[DFT (r2SCAN)] TaNb₁₄Pt (Cmmm): elastic stiffness constant C44 = 62.6 GPa, elastic stiffness constant C55 = 36.2 GPa, elastic stiffness constant C66 = 22.0 GPa
[DFT (r2SCAN)] WRu5Si4 (P4/mmm): bulk modulus K = 293 GPa
[r2SCAN+rVV10] RbPbYO₃ (P2₁/m): NN Pb–O separation = 2.23 Å, NN Y–O separation = 2.28 Å, NN Rb–O separation = 2.86 Å
[r2SCAN+U] FeInNpO₆ (P4₂nm): average Bader volume per Fe atom = 7.7 Å³, average Bader volume per In atom = 11.5 Å³, average Bader volume per Np atom = 14.0 Å³, average Bader volume per O atom = 13.2 Å³
[DFT (r2SCAN)] LaInS₂ (R3m): r2SCAN band gap before spin-orbit correction = 1.66 eV
[DFT (r2SCAN)] La₂Y₂Ag (I4/mmm): relative change in magnetic moment per unit volumetric strain, (dM/M)/(dV/V) = 0.53, bulk modulus (K) = 39.6 GPa
[DFT (r2SCAN)] Pt3Zn2Al (P-3m1): NN Pt–Al separation = 2.62 Å, NN Pt–Zn separation = 2.62 Å
[r2SCAN with spin–orbit coupling] Hf5MnSn2 (I4/mcm): magneto-crystalline anisotropy energy density K_MCA = -1.78 MJ/m³, magnetic anisotropy energy (MAE) = -1.9 meV per magnetic atom
[r2SCAN+U+rVV10] Rb₃WCl₇ (P4/mbm): calculated direct band gap = 1.77 eV, calculated electronic band gap E_g with SOC included = 1.78 eV
[hybrid DFT (HSE06)] CaSnN₂ (R3̄m): calculated band-gap energy = 2.77 eV [measured: band gap = 2.3 eV (UV-vis diffuse reflectance)]
[DFT (r2SCAN)] Ba₂AgAu₄Ga₃ (P4̄m2): DOS at the Fermi level (SOC included) = 0.47 per eV per atom
[r2SCAN with spin–orbit coupling] pyrophanite (manganese metatitanate) (R3̄): magneto-crystalline anisotropy energy density K_MCA = 0.083 MJ/m³, magnetic anisotropy energy (MAE) = 0.028 meV per magnetic atom
[DFT (r2SCAN)] Ca₂PdP (P2₁/m): interband contribution to ε_2 at 3 eV = 8.5, interband contribution to ε_2 at 5 eV = 5.5
[hybrid DFT (HSE06)] Rb₄BeAs₂ (R3̄m): calculated direct band gap = 1.57 eV, calculated electronic band gap E_g with SOC included = 1.44 eV
[r2SCAN+rVV10] LaRhBi₃ (Pbcm): lanthanum electric field gradient (V_zz) = 3.18 ×10²¹ V/m², electric field gradient asymmetry η at the lanthanum nucleus = 0.76, magnitude of e²qQ/h at the La site = 15.8 MHz, highest zero-field quadrupole resonance frequency of the La nuclei = 3.19 MHz, rhodium electric field gradient (V_zz) = 1.44 ×10²¹ V/m², electric field gradient asymmetry η at the rhodium nucleus = 0.08
[DFT (r2SCAN)] TiTa5W2 (I4/mmm): V/N = 17.3 Å³ per atom